Computed values

Task: estimate the DFT-r2SCAN result for Li4Cu5O10 [C2/m].
Answer: shear modulus 46 GPa and Young's modulus 117 GPa

Task: estimate the DFT-r2SCAN result for Ta₃WMn₄ [Im-3m, no. 229].
Answer: shear modulus 133 GPa and Young's modulus 342 GPa

Task: estimate the DFT-r2SCAN result for WMo₂N₆ [Cmcm, no. 63].
Answer: shear modulus 224 GPa and Young's modulus 557 GPa

Task: estimate the DFT-r2SCAN result for Co₈Ir₂Pd₉Sn [P4/mmm, no. 123].
Answer: shear modulus 62 GPa and Young's modulus 168 GPa

Q: What does DFT-r2SCAN give for SrAuP [P6₃/mmc, no. 194]?
A: The shear modulus is 42 GPa and the Young's modulus is 105 GPa.

Task: estimate the DFT-r2SCAN result for PaBN [Cmcm, no. 63].
Answer: shear modulus 153.1 GPa and Young's modulus 378 GPa

Task: estimate the DFT-r2SCAN result for CeReRuB₆ [Imm2, no. 44].
Answer: shear modulus 153.6 GPa and Young's modulus 386 GPa

Q: What does r2SCAN+U give for K2Co(SeO4)2·2H2O [P-1]?
A: The shear modulus is 18 GPa and the Young's modulus is 45 GPa.

Q: What does DFT-PBEsol give for MnCr₅N₃ [Cm, no. 8]?
A: The shear modulus is 142 GPa and the Young's modulus is 366 GPa.

Task: estimate the DFT-r2SCAN result for Fe3Co4Al [P4/mbm].
Answer: shear modulus 121 GPa and Young's modulus 304 GPa

Q: What does DFT-PBEsol give for LiNiMo2N4 [Pbcm]?
A: The shear modulus is 113 GPa and the Young's modulus is 292 GPa.

Q: What does DFT-r2SCAN give for Li₄OF₂ [R-3m, no. 166]?
A: The shear modulus is 44 GPa and the Young's modulus is 108 GPa.

Task: estimate the DFT-r2SCAN result for Ba₉TiTa₈O₂₇ [P4/mmm, no. 123].
Answer: shear modulus 103 GPa and Young's modulus 260 GPa

Task: estimate the DFT-r2SCAN result for Fe₅Si₃ [Pbam, no. 55].
Answer: shear modulus 64 GPa and Young's modulus 169 GPa
In experiments on Fe5Si3 (P63/mcm), the Young's modulus is 225 GPa (polycrystal, 273 K, flexural resonance).

Q: What does DFT-r2SCAN give for MnFe₃B₄ [Pm, no. 6]?
A: The shear modulus is 169 GPa and the Young's modulus is 403 GPa.

Task: estimate the DFT-r2SCAN result for SrMn2Co2Ga2Ge2 [P4mm].
Answer: shear modulus 51 GPa and Young's modulus 124 GPa

Q: What does DFT-r2SCAN give for MoNiP [P-62m, no. 189]?
A: The shear modulus is 101 GPa and the Young's modulus is 268 GPa.

Q: What does DFT-r2SCAN give for CeYPaO₆ [Cmmm, no. 65]?
A: The shear modulus is 87 GPa and the Young's modulus is 228 GPa.

Task: estimate the DFT-r2SCAN result for Cu₃NbO₆ [Ia-3, no. 206].
Answer: shear modulus 68 GPa and Young's modulus 182 GPa

Q: What does r2SCAN+U give for ZnCo₄Fe₆GeO₁₆ [Cm, no. 8]?
A: The shear modulus is 71 GPa and the Young's modulus is 188 GPa.

Task: estimate the DFT-r2SCAN result for Zr2Re3Zn [R-3m].
Answer: shear modulus 92 GPa and Young's modulus 242 GPa

Q: What does r2SCAN+rVV10 give for Cs₂BaTe₂ [Ibam, no. 72]?
A: The shear modulus is 3 GPa and the Young's modulus is 9 GPa.

Task: estimate the r2SCAN+rVV10 result for Al₂CS [P-3m1, no. 164].
Answer: shear modulus 37 GPa and Young's modulus 91 GPa

Q: What does DFT-r2SCAN give for Si₃N₄ [P-3m1, no. 164]?
A: The shear modulus is 79 GPa and the Young's modulus is 190 GPa.
In experiments on Si3N4 (P63/m), the Young's modulus is 317 GPa (ceramic, hot-pressed with MgO additive). In experiments on Si3N4 (β, P63/m), the shear modulus is 123 GPa.

Task: estimate the DFT-r2SCAN result for Mg₂CoO₄ [Fd-3m, no. 227].
Answer: shear modulus 89 GPa and Young's modulus 225 GPa

Q: What does DFT-r2SCAN give for LiLaO₂ [P4/mmm, no. 123]?
A: The shear modulus is 64 GPa and the Young's modulus is 165 GPa.

Task: estimate the r2SCAN+rVV10 result for Cs₃LaBi₂Se₆ [C2/m, no. 12].
Answer: shear modulus 20 GPa and Young's modulus 50 GPa

Q: What does DFT-r2SCAN give for Ba4Sr2Ir3Ta3O18 [P-3m1]?
A: The shear modulus is 93 GPa and the Young's modulus is 240 GPa.

Task: estimate the DFT-r2SCAN result for CoPd2CuGe2 [C2/m].
Answer: shear modulus 48 GPa and Young's modulus 131 GPa

Task: estimate the DFT-r2SCAN result for YNiZn₄ [P-6m2, no. 187].
Answer: shear modulus 54 GPa and Young's modulus 137 GPa

Task: estimate the DFT-r2SCAN result for Heusler Fe₂MnSi.
Answer: shear modulus 138 GPa and Young's modulus 344 GPa

Q: What does DFT-r2SCAN give for MoFeBe [Imma, no. 74]?
A: The shear modulus is 117 GPa and the Young's modulus is 293 GPa.